When monoclinic Cr7MoN8 in Cm is calculated with MACE-MPA-0 (machine-learned potential), the atomic volume is 8.5 Å^3/atom. We ran DFT (LDA) on bcc gold (remark: doubtful) and found that its atomic volume is 16.6 Å^3/atom. When Au (Fm-3m) is measured, the volume is 16.88 Å³/atom (293 K, diffraction). We ran SevenNet-0 (machine-learned potential) on hexagonal stannic oxide in P6322 and found that its atomic volume is 24.6 Å^3/atom. Experiment gives SnO2 (P42/mnm) a volume of 11.91 Å³/atom (diffraction). When hexagonal rubidium chloride in P63/mmc is calculated with DFT (LDA), the atomic volume is 38.9 Å^3/atom. In the lab, RbCl (Fm-3m) shows a volume of 35.60 Å³/atom (diffraction). When trigonal ordered Ge0.75Si0.25 in P3m1 ((0001) plane strained biaxially by -0.75%) is calculated with Tersoff (force field), the atomic volume is 21.7 Å^3/atom. When orthorhombic Ti3NbCo12 in Cmmm (at 5 GPa) is calculated with DFT (PBEsol), the atomic volume is 10.9 Å^3/atom. We ran rev-vdW-DF2 on AlB2-type ZrB2 in P6/mmm and found that its atomic volume is 10.3 Å^3/atom. In the lab, ZrB2 (P6/mmm) shows a volume of 10.18 Å³/atom (diffraction). When cubic YSn3 in Pm-3m is calculated with PET-MAD-S 1.6 (machine-learned potential), the atomic volume is 25.9 Å^3/atom. When orthorhombic ordered Hf1.5Zr0.5N in Amm2 is calculated with AM05, the atomic volume is 15.3 Å^3/atom. We ran rev-vdW-DF2 on monoclinic TaSnSe4 in P2/m and found that its atomic volume is 25.7 Å^3/atom. We ran PET-OMAD-S+D3(BJ) (machine-learned potential) on hexagonal AlGa3B4N4P4 in P-6m2 and found that its atomic volume is 14.0 Å^3/atom. We ran PET-MAD-S 1.6 (machine-learned potential) on cubic Ti4Ge3C in P-43m and found that its atomic volume is 21.0 Å^3/atom. When orthorhombic ordered ZnS0.25Se0.75 in Pmm2 (at 6 GPa) is calculated with rev-vdW-DF2, the atomic volume is 18.3 Å^3/atom. When monoclinic Zr2CN in C2/c is calculated with DFT (PBE), the atomic volume is 12.7 Å^3/atom. We ran PBE+D3 on hexagonal Ag3Sn in P-6m2 (at 5 GPa) and found that its atomic volume is 18.3 Å^3/atom. Experimentally, Ag3Sn (Pmmn) at ambient pressure has a volume of 18.49 Å³/atom (diffraction). We ran DFT (PBE) on LaPO4 in Cmcm and found that its atomic volume is 12.1 Å^3/atom. As measured, LaPO4 (P21/c) has a volume of 12.79 Å³/atom (diffraction).